DFT results

We ran LDA on B2 MgAg [Pm3̄m, #221] (+1.5% biaxial strain in the (001) plane) (remark: doubtful: the k-mesh, or the interpolation on it, may be too coarse) and found that its mean atomic volume is 17.2 Å³/atom. Experiment gives unstrained MgAg (Pm-3m) a volume of 17.64 Å³/atom (diffraction).
When zinc-blende Si₀.₅Ge₀.₅ (-0.8% biaxial strain in the (001) plane) is calculated with Tersoff (force field), the mean atomic volume is 21.1 Å³/atom.
We ran AM05 on cubic ReO₃ [Pm3̄m, #221] (-1% biaxial strain in the (111) plane) and found that its mean atomic volume is 13.0 Å³/atom. Experiment gives unstrained ReO3 (Pm-3m) a volume of 13.02 Å³/atom (diffraction).
We ran MEAM (force field) on L10 CuPd and found that its mean atomic volume is 12.7 Å³/atom. When CuPd (Pm-3m) is measured, the volume is 13.34 Å³/atom (diffraction).
When zinc-blende BP [F-43m] is calculated with PBEsol+D3(BJ), the mean atomic volume is 11.3 Å³/atom. In the lab, it shows a volume of 11.68 Å³/atom (diffraction).
We ran LDA on Co2ScSi2 [I4/mmm] and found that its mean atomic volume is 13.0 Å³/atom.
When W [Im3̄m, #229] is calculated with PBE, the mean atomic volume is 16.0 Å³/atom. Measurements on it find a volume of 15.85 Å³/atom (diffraction).
We ran PBEsol on B3 AlP (-1% uniaxial strain along [111]) and found that its mean atomic volume is 20.4 Å³/atom.
We ran r2SCAN on HfSiC₂ [R3m, #160] (+1.2% biaxial strain in the (0001) plane) and found that its mean atomic volume is 13.3 Å³/atom.
We ran PET-MAD-S 1.6 (machine-learned potential) on α-BeSO₄ (+2.4% biaxial strain in the (001) plane) and found that its mean atomic volume is 12.1 Å³/atom. In experiments on unstrained BeSO4 (I-4), the volume is 11.59 Å³/atom (diffraction).
We ran PET-OMAD-S (machine-learned potential) on In [I4/mmm, #139] (+1.5% biaxial strain in the (110) plane) and found that its mean atomic volume is 25.6 Å³/atom. When unstrained In (I4/mmm) is measured, the volume is 26.14 Å³/atom (diffraction).
We ran LDA on LiAlGe [F-43m] and found that its mean atomic volume is 17.2 Å³/atom. Experiment gives LiAlGe (F-43m) a volume of 17.81 Å³/atom (293 K, diffraction).
When NbAs [I4₁md, #109] (at 2.5 GPa) is calculated with PET-OMAD-S (machine-learned potential), the mean atomic volume is 16.9 Å³/atom. In experiments on NbAs (I41md) at ambient pressure, the volume is 17.39 Å³/atom (diffraction).
When rhombohedral perovskite LaAlO₃ (at 12 GPa) is calculated with r2SCAN, the mean atomic volume is 10.3 Å³/atom. In experiments on LaAlO3 (R-3c) at ambient pressure, the volume is 10.85 Å³/atom (diffraction).
When PbCdSe₂ [R3̄m, #166] is calculated with PBEsol, the mean atomic volume is 25.3 Å³/atom.
We ran PBE on ordered Sc₀.₅Al₀.₅N [P4̄m2, #115] (-1.6% biaxial strain in the (001) plane) and found that its mean atomic volume is 12.4 Å³/atom.
When AgAl [P3m1] is calculated with PBEsol, the mean atomic volume is 16.3 Å³/atom. Experiment gives AgAl (R-3m) a volume of 17.18 Å³/atom (diffraction).
We ran MS2 on cubic BAs [F4̄3m, #216] (-1.6% biaxial strain in the (111) plane) and found that its mean atomic volume is 13.2 Å³/atom. When unstrained BAs (F-43m) is measured, the volume is 13.63 Å³/atom (diffraction).
When antiperovskite K₃BrO is calculated with PBEsol, the mean atomic volume is 27.7 Å³/atom.
When wurtzite CdTe [P6₃mc, #186] is calculated with Stillinger-Weber (force field), the mean atomic volume is 34.0 Å³/atom. As measured, CdTe (F-43m) has a volume of 34.01 Å³/atom (diffraction).
When L10 PtZn (at 5 GPa) is calculated with LDA, the mean atomic volume is 13.2 Å³/atom. In experiments on PtZn (P4/mmm) at ambient pressure, the volume is 14.40 Å³/atom (diffraction).
When Nb₂HfCN₂ [I4/mmm, #139] is calculated with PBEsol, the mean atomic volume is 11.0 Å³/atom.
When Rb [Im-3m] (+2.4% biaxial strain in the (111) plane) is calculated with vdW-DF-cx, the mean atomic volume is 74.3 Å³/atom. Experiment gives unstrained Rb (Im-3m) a volume of 88.14 Å³/atom (77 K, diffraction).
When CsCl-type CaTl is calculated with PBEsol, the mean atomic volume is 27.9 Å³/atom. Measurements on CaTl (Pm-3m) find a volume of 28.47 Å³/atom (diffraction).
We ran PBEsol on cubic perovskite KTaO₃ (+1.5% biaxial strain in the (001) plane) and found that its mean atomic volume is 13.0 Å³/atom. Experimentally, unstrained KTaO3 (Pm-3m) has a volume of 12.69 Å³/atom (298 K, diffraction).
We ran LDA on SiC [P-6m2] and found that its mean atomic volume is 13.2 Å³/atom. When SiC (R3m) is measured, the volume is 10.33 Å³/atom (diffraction).
When TiMo₂ [I4/mmm, #139] is calculated with PET-OMat-S (machine-learned potential), the mean atomic volume is 15.8 Å³/atom.
We ran PBE on MgGeN₂ [R3m, #160] (-1.5% biaxial strain in the (0001) plane) and found that its mean atomic volume is 12.1 Å³/atom.
We ran vdW-DF-C09 on CsBiSe₂ [R3̄m, #166] and found that its mean atomic volume is 33.0 Å³/atom.
When zinc-blende CdSe [F-43m] is calculated with CHGNet 0.3.0 (machine-learned potential), the mean atomic volume is 29.9 Å³/atom. When CdSe (P63mc) is measured, the volume is 28.05 Å³/atom (diffraction).
When rock-salt LaSe [Fm-3m] is calculated with LDA, the mean atomic volume is 26.8 Å³/atom. Experiment gives it a volume of 27.82 Å³/atom (diffraction).
We ran MACE-MPA-0+D3(BJ) (machine-learned potential) on zinc-blende BeSe (at 5 GPa) and found that its mean atomic volume is 16.3 Å³/atom.